{"compound": "rock salt SnTe", "method": "DFT-PBEsol", "shear modulus (Hill average) [GPa]": 31.25, "Young's modulus (Hill average) [GPa]": 76.99, "elastic constant C11 [GPa]": 139.0, "elastic constant C12 [GPa]": 2.30, "elastic constant C44 [GPa]": 17.36, "Poisson's ratio (Hill average)": 0.232, "measured": "shear modulus 20.8 GPa (isotropic average of measured elastic constants), Young's modulus 51.2 GPa (ultrasonic pulse echo), C11 109.3 GPa (cubic, 293 K), C12 7.5 GPa (298 K), C44 11.72 GPa (298 K), Poisson's ratio 0.267 (isotropic average of measured elastic constants)"}
{"compound": "trigonal PbSi4C5", "space_group": "P3m1, no. 156", "method": "PET-OMAD-S (machine-learned potential)", "shear modulus (Hill average) [GPa]": 128.9, "Young's modulus (Hill average) [GPa]": 313.4, "elastic constant C11 [GPa]": 379.5, "elastic constant C12 [GPa]": 98.02, "elastic constant C13 [GPa]": 61.91, "elastic constant C33 [GPa]": 448.4}
{"compound": "orthorhombic ZrGe3O8", "space_group": "Cmmm, no. 65", "method": "rigid-ion Morse (force field)", "shear modulus (Hill average) [GPa]": 150.4, "Young's modulus (Hill average) [GPa]": 381.9, "Poisson's ratio (Hill average)": 0.269, "longitudinal speed of sound in a polycrystal [km/s]": 8.976, "transverse speed of sound in a polycrystal [km/s]": 5.043, "elastic Debye temperature [K]": 769.7}
{"compound": "tetragonal Fe13Mn3", "space_group": "P4/mmm, no. 123", "method": "MEAM (force field)", "shear modulus (Hill average) [GPa]": 82.28, "Young's modulus (Hill average) [GPa]": 211.7, "elastic constant C11 [GPa]": 233.7, "elastic constant C12 [GPa]": 129.7, "elastic constant C13 [GPa]": 132.9, "elastic constant C33 [GPa]": 229.8}
{"compound": "rhombohedral TaWMoN3", "space_group": "R3, no. 146", "method": "SevenNet-0 (machine-learned potential)", "shear modulus (Hill average) [GPa]": 93.66, "Young's modulus (Hill average) [GPa]": 255.8, "elastic constant C11 [GPa]": 452.1, "elastic constant C12 [GPa]": 250.4, "elastic constant C13 [GPa]": 215.6, "elastic constant C33 [GPa]": 599.9}
{"compound": "Ga3P2Sb", "space_group": "P3m1", "method": "DFT-r2SCAN", "shear modulus (Hill average) [GPa]": 46.62, "Young's modulus (Hill average) [GPa]": 115.1, "elastic constant C11 [GPa]": 139.4, "elastic constant C12 [GPa]": 40.03, "elastic constant C13 [GPa]": 33.30, "elastic constant C33 [GPa]": 157.5}
{"compound": "monoclinic Ga4Al3As7", "space_group": "Cm, no. 8", "method": "MACE-MPA-0 (machine-learned potential)", "shear modulus (Hill average) [GPa]": 34.16, "Young's modulus (Hill average) [GPa]": 88.63}
{"compound": "trigonal SiMoN2", "space_group": "P3m1, no. 156", "method": "PET-OMat-S (machine-learned potential)", "shear modulus (Hill average) [GPa]": 123.3, "Young's modulus (Hill average) [GPa]": 315.3, "elastic constant C11 [GPa]": 452.6, "elastic constant C12 [GPa]": 223.7, "elastic constant C13 [GPa]": 99.77, "elastic constant C33 [GPa]": 411.3}
{"compound": "CaZrO2F2", "space_group": "R3m", "method": "SevenNet-0 (machine-learned potential)", "shear modulus (Hill average) [GPa]": 55.14, "Young's modulus (Hill average) [GPa]": 144.1, "elastic constant C11 [GPa]": 210.9, "elastic constant C12 [GPa]": 104.6, "elastic constant C13 [GPa]": 83.11, "elastic constant C33 [GPa]": 167.2}
{"compound": "orthorhombic ordered Si0.5Ge0.5O2", "space_group": "Cmmm, no. 65", "method": "rigid-ion Morse (force field)", "shear modulus (Hill average) [GPa]": 150.4, "Young's modulus (Hill average) [GPa]": 385.6}
{"compound": "rutile SnO2", "space_group": "P42/mnm", "method": "CHGNet 0.3.0 (machine-learned potential)", "shear modulus (Hill average) [GPa]": 55.27, "Young's modulus (Hill average) [GPa]": 147.4, "elastic constant C11 [GPa]": 171.4, "elastic constant C12 [GPa]": 132.0, "elastic constant C13 [GPa]": 112.3, "elastic constant C33 [GPa]": 296.0, "measured": "shear modulus 101.8 GPa (cassiterite (rutile structure), 298 K, isotropic average), Young's modulus 262 GPa (single crystal, Voigt-Reuss-Hill average of ultrasonic elastic constants), C11 261.7 GPa (single crystal), C12 177.2 GPa (single crystal), C13 156 GPa (single crystal, ultrasonic pulse superposition), C33 449.6 GPa (single crystal)"}
{"compound": "orthorhombic Hf3Zr4N7", "space_group": "Immm, no. 71", "method": "PET-MAD-S 1.6 (machine-learned potential)", "shear modulus (Hill average) [GPa]": 131.1, "Young's modulus (Hill average) [GPa]": 326.6, "Poisson's ratio (Hill average)": 0.246, "longitudinal speed of sound in a polycrystal [km/s]": 6.264, "transverse speed of sound in a polycrystal [km/s]": 3.636, "elastic Debye temperature [K]": 525.5}
{"compound": "CdS2", "space_group": "Pa-3", "system": "on the lattice of ZnS2", "method": "DFT-PBEsol", "shear modulus (Hill average) [GPa]": 33.33, "Young's modulus (Hill average) [GPa]": 93.80, "elastic constant C11 [GPa]": 237.6, "elastic constant C12 [GPa]": 134.2, "elastic constant C44 [GPa]": 24.66}
{"compound": "tetragonal PbAl2SnO6", "space_group": "P4/mmm, no. 123", "method": "MACE-MPA-0 (machine-learned potential)", "shear modulus (Hill average) [GPa]": 50.94, "Young's modulus (Hill average) [GPa]": 138.7, "elastic constant C11 [GPa]": 211.8, "elastic constant C12 [GPa]": 163.9, "elastic constant C13 [GPa]": 123.8, "elastic constant C33 [GPa]": 256.8}
{"compound": "hcp Co", "method": "PET-OMat-S (machine-learned potential)", "shear modulus (Hill average) [GPa]": 93.19, "Young's modulus (Hill average) [GPa]": 231.8, "elastic constant C11 [GPa]": 285.4, "elastic constant C12 [GPa]": 100.9, "elastic constant C13 [GPa]": 65.54, "elastic constant C33 [GPa]": 320.6, "measured": "shear modulus 75 GPa, Young's modulus 211 GPa (modulus in tension), C11 307 GPa (hcp, 298 K), C12 159 GPa (ε, hcp, single crystal), C13 102.7 GPa (hcp, single crystal, 298 K), C33 358.1 GPa (hcp, single crystal, 298 K, adiabatic)"}
{"compound": "HgBe3S2Se2", "space_group": "P3m1", "method": "SevenNet-0 (machine-learned potential)", "shear modulus (Hill average) [GPa]": 28.06, "Young's modulus (Hill average) [GPa]": 72.80, "elastic constant C11 [GPa]": 91.99, "elastic constant C12 [GPa]": 39.83, "elastic constant C13 [GPa]": 36.81, "elastic constant C33 [GPa]": 134.2}
{"compound": "monoclinic ordered Ba0.5Sr0.5Sn0.75Si1.25", "space_group": "Cm, no. 8", "method": "MACE-MPA-0 (machine-learned potential)", "shear modulus (Hill average) [GPa]": 22.18, "Young's modulus (Hill average) [GPa]": 57.12, "Poisson's ratio (Hill average)": 0.287, "longitudinal speed of sound in a polycrystal [km/s]": 4.002, "transverse speed of sound in a polycrystal [km/s]": 2.186, "elastic Debye temperature [K]": 238.4}
{"compound": "orthorhombic Sr2BiNbO6", "space_group": "Amm2, no. 38", "method": "DFT-PBEsol", "shear modulus (Hill average) [GPa]": 10.59, "Young's modulus (Hill average) [GPa]": 29.19, "Poisson's ratio (Hill average)": 0.379, "longitudinal speed of sound in a polycrystal [km/s]": 3.608, "transverse speed of sound in a polycrystal [km/s]": 1.595}
{"compound": "tetragonal ordered Ge0.9Si0.1", "space_group": "I-4m2, no. 119", "method": "Tersoff (force field)", "shear modulus (Hill average) [GPa]": 57.78, "Young's modulus (Hill average) [GPa]": 138.9, "elastic constant C11 [GPa]": 160.6, "elastic constant C12 [GPa]": 25.87, "elastic constant C13 [GPa]": 47.18, "elastic constant C33 [GPa]": 138.7}
{"compound": "rhombohedral Mg4Cd3O7", "space_group": "R-3m, no. 166", "method": "SevenNet-l3i5 (machine-learned potential)", "shear modulus (Hill average) [GPa]": 65.02, "Young's modulus (Hill average) [GPa]": 170.0, "elastic constant C11 [GPa]": 228.6, "elastic constant C12 [GPa]": 101.2, "elastic constant C13 [GPa]": 97.06, "elastic constant C33 [GPa]": 278.1}
{"compound": "cubic ordered Sn0.125Si0.875", "space_group": "P-43m, no. 215", "method": "PET-OMat-S (machine-learned potential)", "shear modulus (Hill average) [GPa]": 50.79, "Young's modulus (Hill average) [GPa]": 125.3, "elastic constant C11 [GPa]": 128.8, "elastic constant C12 [GPa]": 53.19, "elastic constant C44 [GPa]": 61.92, "Poisson's ratio (Hill average)": 0.234}
{"compound": "tetragonal Ba6ZrSnO2", "space_group": "P4/mmm, no. 123", "method": "SevenNet-0 (machine-learned potential)", "shear modulus (Hill average) [GPa]": 13.45, "Young's modulus (Hill average) [GPa]": 36.28, "elastic constant C11 [GPa]": 58.85, "elastic constant C12 [GPa]": 29.38, "elastic constant C13 [GPa]": 31.01, "elastic constant C33 [GPa]": 58.90}
{"compound": "Ga3As2Sb", "space_group": "I-4m2", "method": "DFT-PBEsol", "shear modulus (Hill average) [GPa]": 36.49, "Young's modulus (Hill average) [GPa]": 91.76, "elastic constant C11 [GPa]": 118.0, "elastic constant C12 [GPa]": 25.89, "elastic constant C13 [GPa]": 45.82, "elastic constant C33 [GPa]": 96.27}
{"compound": "tetragonal K2BiNbO6", "space_group": "P4/mmm, no. 123", "method": "SevenNet-0 (machine-learned potential)", "shear modulus (Hill average) [GPa]": 78.56, "Young's modulus (Hill average) [GPa]": 189.9, "elastic constant C11 [GPa]": 260.3, "elastic constant C12 [GPa]": 36.41, "elastic constant C13 [GPa]": 33.79, "elastic constant C33 [GPa]": 250.1}
{"compound": "simple cubic Sn", "method": "DFT-PBEsol", "shear modulus (Hill average) [GPa]": 15.68, "Young's modulus (Hill average) [GPa]": 42.89, "elastic constant C11 [GPa]": 134.1, "elastic constant C12 [GPa]": 14.23, "elastic constant C44 [GPa]": 3.35, "Poisson's ratio (Hill average)": 0.368, "measured": "Sn (I41/amd): Young's modulus 44.3 GPa (298 K, commercially pure), Poisson's ratio 0.33 (293 K, annealed); Sn (β-Sn (white), I41/amd): shear modulus 19.9 GPa"}
{"compound": "rhombohedral Mn2TiSnO6", "space_group": "R3, no. 146", "method": "rigid-ion Morse (force field)", "shear modulus (Hill average) [GPa]": 92.38, "Young's modulus (Hill average) [GPa]": 235.2, "elastic constant C11 [GPa]": 305.1, "elastic constant C12 [GPa]": 112.7, "elastic constant C13 [GPa]": 113.2, "elastic constant C33 [GPa]": 268.9}
{"compound": "WTe2", "space_group": "R3m", "method": "rVV10", "shear modulus (Hill average) [GPa]": 26.08, "Young's modulus (Hill average) [GPa]": 64.42, "elastic constant C11 [GPa]": 120.7, "elastic constant C12 [GPa]": 26.71, "elastic constant C13 [GPa]": 16.54, "measured": "WTe2 (Pmn21): Young's modulus 149.1 GPa (monolayer)"}
{"compound": "orthorhombic ordered Sn0.5Si0.5PbO4", "space_group": "Cmm2, no. 35", "method": "SevenNet-0+D3(BJ) (machine-learned potential)", "shear modulus (Hill average) [GPa]": 69.58, "Young's modulus (Hill average) [GPa]": 181.3, "Poisson's ratio (Hill average)": 0.303, "longitudinal speed of sound in a polycrystal [km/s]": 5.560, "transverse speed of sound in a polycrystal [km/s]": 2.957, "elastic Debye temperature [K]": 429.9}
{"compound": "hexagonal AlBNAs", "space_group": "P-6m2, no. 187", "method": "PET-MAD-S 1.6+D3(BJ) (machine-learned potential)", "shear modulus (Hill average) [GPa]": 42.21, "Young's modulus (Hill average) [GPa]": 107.3, "elastic constant C11 [GPa]": 410.5, "elastic constant C12 [GPa]": 145.1, "elastic constant C13 [GPa]": 1.25, "elastic constant C33 [GPa]": 31.32}
{"compound": "TiSiO4", "space_group": "I41md", "method": "MACE-MPA-0 (machine-learned potential)", "shear modulus (Hill average) [GPa]": 140.8, "Young's modulus (Hill average) [GPa]": 354.3, "elastic constant C11 [GPa]": 465.9, "elastic constant C12 [GPa]": 33.41, "elastic constant C13 [GPa]": 173.9, "elastic constant C33 [GPa]": 565.5}
{"compound": "sphalerite-type CdTe", "method": "DFT (LDA)", "shear modulus (Hill average) [GPa]": 15.82, "Young's modulus (Hill average) [GPa]": 42.69, "elastic constant C11 [GPa]": 59.78, "elastic constant C12 [GPa]": 40.79, "elastic constant C44 [GPa]": 22.27, "measured": "shear modulus 14.2 GPa, Young's modulus 36.5 GPa (polycrystal, 298 K, hot-pressed Irtran), C11 53.5 GPa (cubic), C12 36.8 GPa (cubic, single crystal), C44 20.2 GPa (at room temperature, on a single crystal)"}
{"compound": "rhombohedral RuBiFe2O6", "space_group": "R3, no. 146", "method": "MACE-MPA-0 (machine-learned potential)", "shear modulus (Hill average) [GPa]": 35.76, "Young's modulus (Hill average) [GPa]": 96.83, "elastic constant C11 [GPa]": 176.7, "elastic constant C12 [GPa]": 94.35, "elastic constant C13 [GPa]": 83.81, "elastic constant C33 [GPa]": 132.7}